First-principles data

formula, space group, system, method, remark, result, experiment
Pb₂Zn₂S₃Se, P3m1, -, r²SCAN, -, electron band mass 0.77 m0, -
Li6PBi, P-6m2, -, GGA-PBE, -, calculated Eg^dir 1.108 eV, -
PbSiCl₆, C2, -, PBE+D3(BJ), -, atomic volume 28 Å³/atom, -
ordered Mg₀.₂₅Zn₀.₇₅O, Pmm2, +1.5% equibiaxial strain in (001), GGA-PBE, doubtful, direction-averaged hole mass mh (harmonic mean) 0.616 m0, -
LiZr2NiIn, Cmmm, +1% biaxial strain in the (001) plane, MACE-MPA-0 (machine-learned potential), -, atomic volume 19 Å³/atom, -
PdPtNi₂Si₄ (palladium platinum nickel silicide), Pm, -, GGA-PBEsol, -, DOS within ~0.2 eV of EF 0.254 states/eV per atom, -
Co-Cu-Sn compound CoCu₂Sn, Pmmn, -, LDA, -, DOS within ~0.2 eV of EF 0.615 states/eV per atom, -
Na₄IrO₄ (sodium iridium oxide), I4/m, -2.4% uniaxial strain parallel to [110], GGA-PBE, -, unit cell dimension c 4.804 Å; density ρ 4.677 g cm⁻³; mean nearest-neighbor separation 2.097 Å; shortest center-to-vertex distance in the Ir coordination polyhedron 1.935 Å; longest center-to-vertex distance in the Ir coordination polyhedron 1.937 Å; ⟨ε⊥⟩ 0.435 %, "unstrained Na4IrO4 (tetragonal, I4/m): a = 7.184, c = 4.725 Å (300 K, powder XRD)"
Fe-Co-Ni compound Fe₂CoNi, P4/mmm, "under biaxial strain of +1% in the (001) plane, other dimensions fixed", r²SCAN, -, magnetic moment 2.2 Bohr magnetons per atom, -
B2SbAs, P-4m2, on the lattice of B2SbP, GGA-PBE, -, G_Hill 113.3 GPa; Young's modulus E in the Hill approximation 273.3 GPa; C11 325.1 GPa; C12 42.97 GPa; C13 96.02 GPa, -
ordered Hg₀.₅Zn₀.₅Se, P3m1, -0.5% equibiaxial strain in (0001), PET-OMAD-S (machine-learned potential), -, atomic volume 25 Å³/atom, -
SrIn2S4, Cccm, -, GGA-PBE, -, longest center-to-vertex distance in the S coordination polyhedron 2.576 Å, -
Au₅As (gold arsenide), R32, -, r²SCAN, -, DOS(EF) 0.288 states/eV per atom, -
MnNiSb₆ (manganese nickel antimonide), C2/m, -, PET-OMat-S (machine-learned potential), -, min. optical phonon freq. at Γ (imag. as negative) 65.39 1/cm, -
SiGe5N8, Pm, -, PET-OMat-S (machine-learned potential), -, atomic volume 12 Å³/atom, -
zinc-blende Si₀.₅Ge₀.₅, F4̄3m, -0.75% equibiaxial strain in (001), GGA-PBEsol, without LO-TO splitting, maximum zone-center phonon frequency (no LO-TO splitting) 412 1/cm, "Si0.5Ge0.5 (diamond-type random alloy, Fd-3m): highest zone-centre phonon 490 cm⁻¹ (film, 300 K, Raman scattering)"